According to DFT-PBE, the tetragonal SiTe<sub>2</sub> (110) surface (space group I-42d) (slab thickness = 15.5 Å) has an electron affinity (EA) of 4.46 eV.

According to revPBE, the ilmenite CdSnO<sub>3</sub> (11-20) surface (slab thickness = 5.5 Å) has an electron affinity (EA) of 4.83 eV.

According to DFT (LDA), a free-standing 2D crystal of monoclinic Bi<sub>2</sub>Sb<sub>2</sub>SeTe<sub>5</sub> (space group C2/m) (layer count 3) has an electron affinity (EA) of 4.85 eV.

At the DFT-HSE06 level, the rhombohedral GaInN<sub>2</sub> (10-10) surface (space group R-3m) (slab thickness = 5.4 Å) shows an electron affinity (EA) of 4.60 eV.

At the AM05 level, the (010) surface of Ga4AlAs5 (space group Cm) (6.1 Å film) shows an electron affinity (EA) of 4.61 eV.

According to PBEsol+D3(BJ), the rhombohedral In<sub>2</sub>PAs (11-20) surface (space group R3m) (slab thickness = 4.3 Å) has an electron affinity (EA) of 3.63 eV.

At the DFT-PBEsol level, the monoclinic AuAlAsBr (010) surface (space group Cc) (slab thickness = 9.1 Å) shows an electron affinity (EA) of 3.56 eV.

At the DFT (LDA) level, the rhombohedral Cd<sub>4</sub>HgS<sub>5</sub> (11-20) surface (space group R3m) (slab thickness = 6.3 Å) shows an electron affinity (EA) of 4.56 eV.

At the DFT-PBE level, the (11-20) surface of ferroelectric LiNbO3 (space group R3c) (10.4 Å film) shows an electron affinity (EA) of 3.51 eV. Measurements on LiNbO3 (R3c) find an electron affinity of 1.5 eV.

At the HSE06@PBE level, the zinc-blende ZnSe (110) surface (slab thickness = 11.9 Å) shows an electron affinity (EA) of 3.66 eV. In the lab, it shows an electron affinity of 4.12 eV ((110) face, photoemission ionisation energy minus band gap).

According to rev-vdW-DF2, a sheet of Fe2PAsSe6 (space group Cm) (1 layer) (remark: doubtful) has an electron affinity (EA) of 5.12 eV.

At the PBE0@PBE level, a free-standing 2D crystal of 10H-PbI<sub>2</sub> (space group P3m1) (layer count 2) shows an electron affinity (EA) of 3.26 eV.

At the rSCAN level, a sheet of Hf2TiS6 (space group C2/m) (1 layer) shows an electron affinity (EA) of 5.69 eV.

At the rSCAN level, the hexagonal AgCl (10-10) surface (space group P6<sub>3</sub>mc) (slab thickness = 7.3 Å) shows an electron affinity (EA) of 4.61 eV. In experiments on AgCl (Fm-3m), the electron affinity is 3 eV.

According to HSE06@PBE, the trigonal MgZn<sub>2</sub>S<sub>2</sub>Se (11-20) surface (space group P3m1) (slab thickness = 4.0 Å) has an electron affinity (EA) of 3.10 eV.

According to DFT-HSE06, the rock-salt BaTe (110) surface (slab thickness = 5.0 Å) has an electron affinity (EA) of 1.83 eV. In the lab, BaTe (cubic, Fm-3m) shows an electron affinity of 1.43 eV (298 K).

At the DFT-PBE level, the rhombohedral CdSnPAs (11-20) surface (space group R3m) (slab thickness = 8.5 Å) shows an electron affinity (EA) of 4.48 eV.

At the rSCAN level, the (101) surface of KInTe2 (space group I4/mcm) (11.4 Å film) shows an electron affinity (EA) of 3.53 eV.

According to DFT-r2SCAN, the tetragonal Tl<sub>2</sub>AlInSe<sub>4</sub> (100) surface (space group I-42m) (slab thickness = 12.0 Å) has an electron affinity (EA) of 4.86 eV.

At the DFT-PBE level, the orthorhombic TeO<sub>3</sub> (100) surface (space group Pnma) (slab thickness = 13.2 Å) shows an electron affinity (EA) of 8.51 eV.

According to DFT-PBEsol, the (11-20) surface of w-BN (space group P63mc) (10.2 Å film) has an electron affinity (EA) of 2.78 eV. When BN (cubic, F-43m) is measured, the electron affinity is -0.3 eV.

According to DFT-PBEsol, the rhombohedral Ga<sub>5</sub>As<sub>2</sub>Sb<sub>3</sub> (11-20) surface (space group R3m) (slab thickness = 6.4 Å) has an electron affinity (EA) of 4.50 eV.

At the DFT-PBEsol level, the rhombohedral Al<sub>2</sub>B<sub>3</sub>As<sub>5</sub> (11-20) surface (space group R3m) (slab thickness = 7.2 Å) shows an electron affinity (EA) of 4.55 eV.

At the DFT-PBEsol level, the wolframite-type InTaO<sub>4</sub> (001) surface (slab thickness = 10.3 Å) shows an electron affinity (EA) of 4.01 eV.

At the DFT-r2SCAN level, the trigonal CaZn<sub>2</sub>P<sub>2</sub> (11-20) surface (space group P-3m1) (slab thickness = 4.0 Å) shows an electron affinity (EA) of 2.72 eV.

According to DFT-r2SCAN, the zinc-blende AlSb (110) surface (slab thickness = 10.8 Å) has an electron affinity (EA) of 4.35 eV. As measured, the (110) surface of AlSb (F-43m) has an electron affinity of 3.65 eV (single crystal, (110) face, photoelectric threshold minus gap).

According to revPBE, the (001) surface of NaBiO2 (space group C2/c) (7.2 Å film) has an electron affinity (EA) of 2.62 eV.

According to revPBE+D3(BJ), the tetragonal GeSiO<sub>4</sub> (100) surface (space group P-42<sub>1</sub>m) (slab thickness = 8.6 Å) has an electron affinity (EA) of 5.18 eV.

At the PBE+D4 level, the tetragonal Bi<sub>2</sub>O<sub>2</sub>Se (101) surface (space group I4/mmm) (slab thickness = 3.7 Å) shows an electron affinity (EA) of 3.42 eV.

At the r2SCAN+D3(BJ)-ATM level, a free-standing 2D crystal of MoS<sub>2</sub> shows an electron affinity (EA) of 4.38 eV.

At the DFT (LDA) level, the wurtzite MgTe (10-10) surface (slab thickness = 15.8 Å) shows an electron affinity (EA) of 3.87 eV.

At the r2SCAN+rVV10 level, the orthorhombic MgSiP<sub>2</sub> (010) surface (space group Pna2<sub>1</sub>) (slab thickness = 12.1 Å) shows an electron affinity (EA) of 3.96 eV.